Computed values

As2 In1 N2 Sb3 [P3m1] by DFT (r2SCAN) (remark: without LO-TO splitting) => highest optical phonon frequency at Γ 547 cm⁻¹
B3 Ca4 La1 O10 [Cm] by DFT (r2SCAN) (remark: without LO-TO splitting) => highest optical phonon frequency at Γ 1342 cm⁻¹
Mo1 Si1 Ti1 [P4/nmm] by hybrid DFT (HSE06) (remark: without LO-TO splitting) => highest optical phonon frequency at Γ 412 cm⁻¹
ordered Ge0.25Si0.75 [P-6m2] by DFT (PBEsol) (remark: without LO-TO splitting) => highest optical phonon frequency at Γ 492 cm⁻¹ [measured: Ge0.25Si0.75 (diamond-type random alloy, Fd-3m): highest zone-centre phonon 502 cm⁻¹ (film, 300 K, Raman scattering)]
Au1 N1 Sr2 [R-3m] by DFT (PBEsol) (remark: without LO-TO splitting) => highest optical phonon frequency at Γ 366 cm⁻¹
Pb2 S2 Se1 Zn1 [C2/c], with the lattice vectors of Pb2SnSeS2 by DFT (PBEsol) (remark: without LO-TO splitting) => highest optical phonon frequency at Γ 227 cm⁻¹
ordered Ba0.75Ca0.25 [Cmmm] by DFT (PBEsol) (remark: without LO-TO splitting) => highest optical phonon frequency at Γ 117 cm⁻¹
ordered YSc0.5In0.5N2 [Pmmm] by PET-MAD-S 1.6 (machine-learned potential) (remark: without LO-TO splitting) => highest optical phonon frequency at Γ 598 cm⁻¹
Ca2 O4 Pt1 [Cmmm] by MACE-MPA-0 (machine-learned potential) (remark: without LO-TO splitting) => highest optical phonon frequency at Γ 521 cm⁻¹
C3 Ge2 Si3 [P3m1] by GFN1-xTB (tight binding) (remark: without LO-TO splitting) => highest optical phonon frequency at Γ 699 cm⁻¹
Ge1 S1 Se5 Sn2 [P3m1], applied [11-20]–[1-100] shear of +3.6% by rVV10 (remark: without LO-TO splitting) => highest optical phonon frequency at Γ 283 cm⁻¹
Ni2 Si2 V1 [I4/mmm] by N12 (remark: without LO-TO splitting) => highest optical phonon frequency at Γ 584 cm⁻¹
Cu2 Si1 [Fm-3m] by hybrid DFT (HSE06) (remark: without LO-TO splitting) => highest optical phonon frequency at Γ 315 cm⁻¹
Al1 Cu1 Rh2 [Fm-3m] by PET-OMat-S (machine-learned potential) (remark: without LO-TO splitting) => highest optical phonon frequency at Γ 291 cm⁻¹
Ca1 Ga2 Se2 Te2 [Cccm] by hybrid DFT (HSE06) (remark: without LO-TO splitting) => highest optical phonon frequency at Γ 272 cm⁻¹
ordered Mg0.5Cd0.5Se0.25Te0.75 [Fmm2] by DFT (r2SCAN) (remark: without LO-TO splitting) => highest optical phonon frequency at Γ 272 cm⁻¹
Ba2 La1 O6 Ta1 [R-3] by DFT (PBEsol) (remark: without LO-TO splitting) => highest optical phonon frequency at Γ 773 cm⁻¹
Mg6SO3Se2 [P1], +3% biaxial strain in the (100) plane, other dimensions held by DFT (r2SCAN) (remark: without LO-TO splitting) => highest optical phonon frequency at Γ 509 cm⁻¹
Al1 Hf1 Ir1 Os1 [F-43m] by DFT (PBEsol) (remark: without LO-TO splitting) => highest optical phonon frequency at Γ 286 cm⁻¹
Ag1 As2 Ba2 Li1 [P-6m2] by PET-MAD-S 1.6 (machine-learned potential) (remark: without LO-TO splitting) => highest optical phonon frequency at Γ 337 cm⁻¹
N1 Si1 Ti1 W1 [Pmm2] by PET-MAD-S 1.6 (machine-learned potential) (remark: without LO-TO splitting) => highest optical phonon frequency at Γ 582 cm⁻¹
Al1 Fe2 Ni2 [R-3m] by DFT (r2SCAN) (remark: without LO-TO splitting) => highest optical phonon frequency at Γ 346 cm⁻¹
Ga1 Mn1 O8 P2 [C2], with the lattice vectors of AlGaP2O8 by PET-OMat-S (machine-learned potential) (remark: without LO-TO splitting) => highest optical phonon frequency at Γ 1085 cm⁻¹
Ag1 In1 Se4 Zn2 [I-42m], -3% (001) biaxial strain by PET-OMat-S+D3(BJ) (machine-learned potential) (remark: without LO-TO splitting) => highest optical phonon frequency at Γ 225 cm⁻¹
SiC (silicon carbide) [I212121], P = 20 GPa by DFT (PBEsol) (remark: without LO-TO splitting) => highest optical phonon frequency at Γ 1016 cm⁻¹ [measured: SiC (3-layer polytype, F-43m) at ambient pressure: highest zone-centre phonon 795 cm⁻¹ (Raman)]
wolframite-type nickel molybdate, uniaxial strain ε = +1.2% along [100] by DFT (r2SCAN) (remark: not the ground state; without LO-TO splitting) => highest optical phonon frequency at Γ 836 cm⁻¹ [measured: unstrained NiMoO4 (P2/c): highest zone-centre phonon 852 cm⁻¹ (polycrystal, 295 K, Raman spectroscopy)]
PtS (platinum(II) sulfide) [P42/mmc] by WC (remark: without LO-TO splitting) => highest optical phonon frequency at Γ 472 cm⁻¹
ordered Zr0.5Ti0.5MoSi [P4mm] by DFT (PBEsol) (remark: without LO-TO splitting) => highest optical phonon frequency at Γ 397 cm⁻¹
Al1 Cu1 Ru2 [P4/mmm] by DFT (PBEsol) (remark: without LO-TO splitting) => highest optical phonon frequency at Γ 353 cm⁻¹
Se5 Sn3 Te1 [R3], -1.5% (0001) biaxial strain by DFT (LDA) (remark: without LO-TO splitting) => highest optical phonon frequency at Γ 242 cm⁻¹
Ba3In2O5Se [P4/mmm] by DFT (PBEsol) (remark: without LO-TO splitting) => highest optical phonon frequency at Γ 675 cm⁻¹
Ga5Al3N8 [R3m] by DFT (r2SCAN) (remark: without LO-TO splitting) => highest optical phonon frequency at Γ 837 cm⁻¹